Computed values

compound, symmetry, system, theory, remark, result, measured
cubic F₆MoNaTl₂, Fm-3m, -, GGA-PBEsol, without LO-TO splitting, ω_max(Γ) 527 cm-1, -
D022 Al₃Ta, -, applied [100]–[001] shear of +2.25%, EAM (force field), -, total energy per atom referenced to zero strain 0.888 meV atom⁻¹; τ 0.748 GPa, -
KPbF3, Pmmn, -, EV93, doubtful, m_e* 0.85 m_e, -
tetragonal BiBr₂LaO₂, P4mm, -, HSE, -, mean atomic volume 22.7 Å³/atom, -
rhombohedral C₃Nb₅Ti, R3, -, LDA, -, density of states within about 0.2 eV of the Fermi energy 0.640 states/eV per atom, -
V2MoTe6, C2/m, -0.75% uniaxial strain along [010], r²SCAN, doubtful, density of states within about 0.2 eV of the Fermi energy 0.342 states/eV per atom, -
trigonal BiF₆K, P312, -, PET-MAD-S 1.6 (machine-learned potential), -, elastic stiffness coefficient c44 12.54 GPa; ν (Hill average) 0.314; polycrystalline longitudinal sound velocity 2.219 km/s; isotropic aggregate V_S 1.156 km/s; elastic Debye temperature θ_D 142.2 K, -
monoclinic ordered Hg₀.₂₅Zn₀.₇₅S, Cm, -, r²SCAN, -, formation energy from the elements -0.78 eV/atom, -
trigonal AgLaSSe, P3m1, -, HSEsol, -, bulk modulus K 58 GPa, -
HfV3N4, Pmm2, -, rSCAN, doubtful: it includes the strain energy of another functional's geometry, formation energy from the elements -1.38 eV/atom, -
tetragonal ordered BeS₀.₅Se₀.₅, I-42d, pressurized to 10 GPa, HSE, -, calculated band gap 3.49 eV, -
rhombohedral BiLu₂O₆Sb, R3, (0001) plane strained biaxially by +1%, GGA-PBEsol, -, a-axis length 6.024 Å; mass per unit volume 8.249 g/cm³; mean NN distance 2.109 Å; minimum distance from Sb to its nearest neighbors 2.051 Å; maximum first-shell Sb–neighbour separation r_max 2.051 Å, -
HfCo2ZnGe2, P-3m1, -, LDA, -, density of states within about 0.2 eV of the Fermi energy 0.702 states/eV per atom, -
rhombohedral BrNSr₂, R3m, -, v2-sregTM, -, m_e* 0.27 m_e, -
rhombohedral CaLa₂O₆Sn, R3, -, MACE-MPA-0 (machine-learned potential), without LO-TO splitting, ω_max(Γ) 566 cm-1, -
tetragonal LaNPt, P4₂/mmc, -, WC, -, density of states within about 0.2 eV of the Fermi energy 0.506 states/eV per atom, -
tetragonal Ni₂PtW, I-4m2, -, GGA-PBEsol, without LO-TO splitting, ω_max(Γ) 255 cm-1, -
SrPt3Al2, P6/mmm, -, SCAN, -, mean atomic volume 17.6 Å³/atom, "volume 18.02 Å³/atom (293 K, diffraction)"
CdHgSe2, Cm, -, PBEsol+D3, doubtful: this method may have relaxed the cell to another structure than the given one, softest optical mode frequency at q = 0 (negative if unstable) 13.62 cm-1, -
KAuBr2, P63/mmc, -, AM05, without LO-TO splitting, ω_max(Γ) 257 cm-1, -
rhombohedral AsP₆Sb, R3, -, r2SCAN+D4, -, formation energy from the elements 0.09 eV/atom, -
monoclinic AlB₂GaInN₅, Cm, -, r²SCAN, -, mean atomic volume 9.4 Å³/atom, -
tetragonal ordered Zr₀.₇₅Hf₀.₂₅O₂, I-42m, -, HSE, -, calculated band gap 5.83 eV, -
AgLiAl2Se4, I-4, -, WC, -, m_e* 0.18 m_e, -
hexagonal AlAu₂Zr, P6₃/mmc, -, GGA-PBEsol, -, elastic stiffness coefficient c33 246.6 GPa; elastic stiffness coefficient c44 60.24 GPa; ν (Hill average) 0.335; polycrystalline longitudinal sound velocity 4.413 km/s; isotropic aggregate V_S 2.201 km/s; elastic Debye temperature θ_D 279.8 K, -
rhombohedral HfO₃Pb, R3m, (0001) plane strained biaxially by -2.25%, GGA-PBEsol, -, total energy per atom referenced to zero strain 13.30 meV atom⁻¹; half-trace of the in-plane stress tensor (compression negative) -6.689 GPa, -
GaS, R-3m, -, rVV10, without LO-TO splitting, ω_max(Γ) 343 cm-1, "GaS (3R rhombohedral R-3m): highest zone-centre phonon 362 cm⁻¹ (film, Raman)"
beta′-MoO₃, P2₁/c, applied [010]–[001] shear of +4.5%, r²SCAN, doubtful: the cell may not be fully relaxed, mean NN distance 1.760 Å, -
SrSO4, I41/amd, -, LDA, -, mean atomic volume 13.3 Å³/atom, SrSO4 (Pnma): volume 12.83 Å³/atom (diffraction)
hexagonal FrLaS₂, P6₃/mmc, -, GGA-PBEsol, -, bulk modulus K 40 GPa, -
tetragonal BaCuGaSi₂, I-4m2, -, r²SCAN, -, softest optical mode frequency at q = 0 (negative if unstable) 46.98 cm-1, -
orthorhombic OsSb₄, C222₁, -, TPSS, -, m_e* 0.51 m_e, -